We ran r2SCAN on Ga3In2N5 (space group R3m) ([1-100]–[11-20] shear strain: +4.5%) and found that its strain energy is 7.475 meV atom⁻¹ and its τ_shear is 4.059 GPa.
We ran TPSS on CdO6Si2Sn (space group C2/c) (+2.4% biaxial strain parallel to (001)) and found that its hole eff. mass (directional harmonic avg.) is 1.499 mₑ.
We ran HSE06 on MoSn2 (space group P6222) (+1.6% equibiaxial strain in (0001), other strain components zero) (remark: doubtful: the step to a band edge, which was taken from another method's bands, may not hold here) and found that its calculated lowest direct bandgap is 0.756 eV.
When CdHgSTe (space group Pmm2) (+1% biaxial strain parallel to (001)) is calculated with Stillinger-Weber (force field), the strain energy is 1.080 meV atom⁻¹ and the average in-plane normal stress (+ tensile, − compressive) is 0.598 GPa.
When MnGeO4 (space group Cmmm) (+2% biaxial strain in the (001) plane, other dimensions held) is calculated with PBE (remark: doubtful: the gap is so narrow that the bands may be inverted), the hole eff. mass (directional harmonic avg.) is 1.603 mₑ.
We ran SCAN on MgS2SeZn2 (space group P3m1) (remark: doubtful: it includes the strain energy of another functional's geometry) and found that its formation energy from the elements is -1.1 eV/atom.
Measurements on unstrained InP (F-43m) find a volume of 25.41 Å³/atom (diffraction). We ran LDA on cubic InP (space group F-43m) (-2% biaxial strain parallel to (001)) and found that its volume is 24 Å^3/atom.
We ran GFN1-xTB (tight binding) on Sn3Ge2 (space group P4/mbm) (+1% uniaxial strain along [110]) and found that its strain energy is 0.352 meV atom⁻¹ and its σ (uniaxial, tension positive) is 0.954 GPa.
We ran PBEsol on BaHf3O9Sr2 (space group P4/mmm) and found that its hole eff. mass (directional harmonic avg.) is 1.268 mₑ.
When CoHgO4Pb2 (space group P4/mmm) is calculated with PBEsol, the total magnetic moment per atom is 0.2 μB per atom.
We ran LDA on BaF4Sr (space group P4/nmm) (-0.5% biaxial strain parallel to (001)) and found that its strain energy is 0.351 meV atom⁻¹ and its average in-plane normal stress (+ tensile, − compressive) is -0.688 GPa.
When C2MnRh5Sc2 (space group P4/mbm) is calculated with PBE, the volume is 13 Å^3/atom.
We ran MACE-MPA-0 (machine-learned potential) on B2 MnNi (space group Pm-3m) (constrained to the NiGa lattice) and found that its arithmetic mean of the Voigt and Reuss shear moduli is 69.70 GPa, its modulus of elasticity (Hill average) is 183.8 GPa, its stiffness matrix element C11 is 204.6 GPa, its stiffness matrix element C12 is 150.8 GPa, its stiffness matrix element C44 is 129.0 GPa and its Poisson's ratio νH in the Hill approximation is 0.319.
We ran PBE on CdTe2Zn (space group P3m1) and found that its hole eff. mass (directional harmonic avg.) is 0.182 mₑ, its arithmetic mean of the Voigt and Reuss shear moduli is 15.20 GPa, its modulus of elasticity (Hill average) is 40.24 GPa, its stiffness matrix element C11 is 57.09 GPa and its stiffness matrix element C12 is 30.51 GPa.
When cubic SeZn (+1.2% biaxial strain parallel to (001)) is calculated with Stillinger-Weber (force field), the strain energy is 1.906 meV atom⁻¹ and the average in-plane normal stress (+ tensile, − compressive) is 1.131 GPa.
When GeSi (space group Ama2) ([100] axis strained uniaxially by +0.8%) is calculated with GFN1-xTB (tight binding), the strain energy is 0.473 meV atom⁻¹ and the σ (uniaxial, tension positive) is 0.827 GPa.
Experiment gives Cl6K2Ta (Fm-3m) a = 9.979 Å (cubic K2PtCl6-type, 300 K, powder XRD). Experiment gives Cl6K2Ta (phase not stated) a density of 3.017 g/cm³. We ran LDA on Cl6K2Ta (space group Fm-3m) and found that its lattice parameter along the a axis is 9.500 Å, its D_calc is 3.655 g/cm³ and its nearest-neighbor distance averaged over all atoms is 2.593 Å.
We ran PET-OMat-S (machine-learned potential) on CdPbS2 (space group P3m1) and found that its frequency of the lowest Γ-point optical mode (negative values denote imaginary frequencies) is 24.51 cm⁻¹.
When BaCuSF (space group P4/nmm) (on the lattice of BaCuSeF) is calculated with LDA, the static dielectric constant ε0 is 17.
We ran r2SCAN on GeHfPt4 (space group P-6m2) and found that its density of states N(E) averaged over approximately EF ± 0.2 eV is 0.490 states/eV per atom.
When GaO6SbSr2 (space group Fm-3m) is calculated with PBEsol, the arithmetic mean of the Voigt and Reuss shear moduli is 97.27 GPa, the modulus of elasticity (Hill average) is 243.5 GPa, the stiffness matrix element C11 is 278.1 GPa, the stiffness matrix element C12 is 106.2 GPa and the stiffness matrix element C44 is 105.7 GPa.
When O6SnSr2Ti (space group P4mm) is calculated with rigid-ion Morse (force field) (remark: doubtful), the volume is 13 Å^3/atom.
When VC (Fm-3m) is measured, the density is 5.77 g/cm³ (specific gravity) and a = 4.15 Å (NaCl type). When rock-salt VC (space group Fm-3m) is calculated with PBE, the D_calc is 5.817 g/cm³, the nearest-neighbor distance averaged over all atoms is 2.079 Å, the lattice parameter along the a axis is 4.158 Å and the ⟨d⟩ from the C site to its 6 NNs is 2.079 Å.
We ran PBE on O6Pb2SnTa (space group P4/mmm) (remark: doubtful: it includes the strain energy of another functional's geometry) and found that its formation energy from the elements is -1.7 eV/atom.
When OV (Fm-3m) is measured, the formation enthalpy is -431.8 kJ/mol (face-centred cubic, 298 K). When rock-salt OV is calculated with r2SCAN (remark: not the ground state; doubtful), the formation energy from the elements is -2.0 eV/atom.
We ran LDA on InAl2NP2 (space group I-4m2) and found that its bulk modulus is 101 GPa.
When TaW2 (space group P-3m1) is calculated with PBEsol, the D_calc is 18.71 g/cm³, the nearest-neighbor distance averaged over all atoms is 2.754 Å, the lattice parameter along the a axis is 4.507 Å, the c is 2.768 Å and the ⟨d⟩ from the Ta site to its 8 NNs is 2.768 Å.
We ran rev-vdW-DF2 on Ge4S2SeTe (space group Pm) (-1% uniaxial strain along [100]) and found that its calculated lowest direct bandgap is 0.688 eV.
We ran PBEsol on Co2FeMnNi4 (space group C2/m) ([001] axis strained uniaxially by -2.4%) and found that its lattice parameter along the a axis is 8.559 Å, its b lattice parameter is 4.914 Å, its c is 4.833 Å, its D_calc is 9.161 g/cm³, its nearest-neighbor distance averaged over all atoms is 2.417 Å and its shortest Mn–neighbor distance in the first coordination shell is 2.417 Å.
We ran vdW-DF-cx on As2GaIn3Sb2 (space group R3m) (+1% [11-20] uniaxial strain, lateral dimensions fixed) and found that its strain energy is 0.766 meV atom⁻¹ and its σ (uniaxial, tension positive) is 0.800 GPa.
When PtPd2NiGe4 (space group Pm) is calculated with PET-OMat-S (machine-learned potential), the arithmetic mean of the Voigt and Reuss shear moduli is 44.52 GPa and the modulus of elasticity (Hill average) is 119.4 GPa.
When CdSiN2 (space group P-6m2) (on the lattice of HgSiN2) is calculated with PBE+D3(BJ), the nearest-neighbor distance averaged over all atoms is 1.978 Å and the ⟨d⟩ from the Cd site to its 3 NNs is 1.978 Å.